Compound  Symmetry  experimental value  Functional  Remark  Volume per atom [A^3/atom]
SrPdSn3  #107  volume 25.77 Å³/atom (diffraction)  HSE06  -  26.2
Zr2CoPtCu2Ga2  #115  -  MACE-MPA-0 (machine-learned potential)  doubtful: it relaxed to a cell whose proportions differ from the given one's by over 8%  15.3